Computed values

At the HSE06 level, CsRbPtC2 [P3m1] shows a lattice constant a of 5.581 Å, a lattice constant c of 5.225 Å, a density of 5.154 g/cm³, a mean distance to the nearest neighbour of 2.207 Å and a mean distance from Rb to its 9 nearest neighbours of 3.499 Å.

At the r2SCAN level, Sc3HfTi2P6 [C2/m] shows a density of states within about 0.4 eV of the Fermi level of 0.431 states/eV per atom.

At the G0W0+BSE level, trigonal Ge1 La1 O6 Ta1 [P3̄1c] (remark: doubtful) shows a binding energy of the lowest direct exciton of 0.632 eV and a refractive index at 589 nm with excitons of 2.056.

According to HSE12, Nb4C3 [R3m] has a calculated band gap of 0.00 eV.

At the HSE06 level, tetragonal Bi1 F4 K1 [I4₁/amd] shows a volume of 16.4 Å³ per atom.

According to PET-OMAD-S (machine-learned potential), Cs2RbTlCl4 [I4/mmm] (+2% uniaxial strain along [001], other dimensions held) has a lowest optical phonon at the zone centre (negative if imaginary) of -56.47 cm⁻¹.

According to PBEsol, rhombohedral potassium azide (KN₃) [R3̄m] has a volume of 20.2 Å³ per atom. When KN3 (I4/mcm) is measured, the volume is 16.62 Å³/atom (diffraction).

At the PBEsol level, tetragonal Nb1 Pt1 Ru2 [P4/mmm] (+3.38% shear strain between [100] and [001]) (remark: without LO-TO splitting) shows a highest zone-center phonon frequency of 227 cm⁻¹.

At the PET-OMAD-S (machine-learned potential) level, B5N3Sb2 [Imm2] (remark: without LO-TO splitting) shows a highest zone-center phonon frequency of 1135 cm⁻¹.

According to LDA, orthorhombic Cu2 S3 Si1 [Imm2] (-0.75% biaxial strain in the (010) plane) has an energy relative to the unstrained cell of 1.175 meV/atom and a mean in-plane stress, positive in tension of -1.351 GPa.

At the PET-OMAD-S (machine-learned potential) level, tetragonal C3 Ta2 Ti1 [I4/mmm] shows a formation energy of -0.83 eV per atom.

At the PBEsol level, tetragonal Al1 Ge2 Sb1 [I4̄2d] (+1.6% biaxial strain in the (001) plane) shows a lowest optical phonon at the zone centre (negative if imaginary) of 58.48 cm⁻¹.

According to HSEsol, cubic Cu3 In1 [Pm3̄m] has a volume of 13.7 Å³ per atom.

According to HSE06, monoclinic S5 Sn3 Te3 Ti1 [Pm] has a calculated band gap of 0.00 eV.

At the HSE06 level, trigonal Cu2 Ga3 [P3̄m1] (+2.25% uniaxial strain along [0001]) shows a calculated band gap of 0.00 eV.

According to PBEsol, tetragonal Hg1 Na2 Se2 [I4/mmm] (-1.6% biaxial strain in the (001) plane) (remark: without LO-TO splitting) has a highest zone-center phonon frequency of 256 cm⁻¹.